DFT results

r²SCAN predicts that Nb16CuGe4C8Se8 in R3m, #160 has a bulk elastic modulus of 100 GPa.
r²SCAN predicts that RuRh3P3 (410) in Pnma, #62 has an Ead of F using r²SCAN of -1.06 eV.
r2SCAN+rVV10 gives LiZn8InSe7S3 in P2/m, #10 a magnetic moment per atom of 0.00 Bohr magnetons per atom.
r²SCAN predicts that tetragonal Tb2Ge2O7 has an E_form of -2.85 eV atom⁻¹.
r2SCAN, from the Fermi surface gives Th4TiN5 in Immm, #71 a ⟨ωp⟩ of 3.53 eV.
r²SCAN predicts that ordered In0.5Ga0.5N in Pna21, #33 has a hydrogenic donor ionization energy ED of 11.2 meV, a donor Bohr radius of 55.0 angstrom and a static permittivity εs in the screened Coulomb potential of a point charge of 11.7.
r²SCAN predicts that CaPbScTaO6 in R3, #146 has an E_form of -3.03 eV atom⁻¹.
r2SCAN+rVV10 gives Zr5N6F2 in R-3m, #166 a bulk elastic modulus of 196 GPa.
r2SCAN+rVV10 gives UB2O6 in C2/c, #15 an E_exf of 24.9 meV Å⁻² and an exfoliation energy excluding the vdW contribution of 11.7 meV Å⁻².
r²SCAN predicts that Sc6Al2O in Fm-3m, #225 has an elongation of the equilibrium crystal habit of 1, a flatness of the Wulff construction of 1, an area fraction of the dominant facet family in the Wulff shape of 59 %, a weighted surface energy of the Wulff shape of 1.28 J m⁻², a formation energy at a particle size of 5 nm of -0.765 eV atom⁻¹ and an ECS sphericity of 0.93.
r2SCAN+U gives Ni4Ta7VO24 (100) in P1, #1 a surface formation energy of 1.17 J m⁻².
r²SCAN gives Li3Ca2PN4 in C2/m, #12 a density ρ of 2.84 g/cm³, a signed distance to the hull of all other phases (positive above) of 33 meV/atom and a cohesive energy of the solid of 4.14 eV atom⁻¹.
r2SCAN+rVV10 gives LuTe3 in P-1, #2 an E_form of -0.86 eV atom⁻¹.
r2SCAN+rVV10 gives Ag2BeSiSe4 in Pc, #7 a modulus of elasticity in shear of 20 GPa and a Young's modulus of 54 GPa.
HSE predicts that ZnAl2As2Te in Cc, #9 has a theoretical smallest direct gap of 2.44 eV.
r²SCAN predicts that NaGdO2 in I41/amd, #141 has an average volume per atom of 14.2 Å³ per atom. In the lab, NaGdO2 (I41/amd) shows a volume of 14.28 Å³/atom (diffraction).
r²SCAN predicts that CaNi in R-3m has a theoretical band-gap energy of 0.00 eV.
r2SCAN+rVV10 predicts that Bi2ZnF12 in R-3, #148 has an E_form of -2.14 eV atom⁻¹.
r2SCAN+U+rVV10 gives CuTcO4 (211) in Pna21, #33 a surface formation energy of 0.35 J m⁻².
vdW-DF-cx gives WMoTe4 in Cm an E_form of -0.16 eV atom⁻¹.
r2SCAN+U predicts that Mg8CdMo15O32 in Cm, #8 has a magnetic moment per atom of 0.00 Bohr magnetons per atom.
r2SCAN+rVV10 predicts that ringwoodite (Mg2SiO4) has a modulus of elasticity in shear of 130 GPa and a Young's modulus of 320 GPa. In experiments on it, the shear modulus is 119 GPa (γ, ringwoodite, spinel, single crystal, 298 K). In experiments on Mg2SiO4 (Pnma), the Young's modulus is 198 GPa (296 K, from the bulk modulus and Poisson's ratio measured by Chung).
r²SCAN predicts that a neutral O vacancy in RbK4Ba3Bi4Hf4O24 in P-43m (O-rich) has a formation enthalpy of 0.26 eV.
HSE predicts that Ag4Zn4Sn3O12 in R3m, #160 has an average volume per atom of 14.3 Å³ per atom.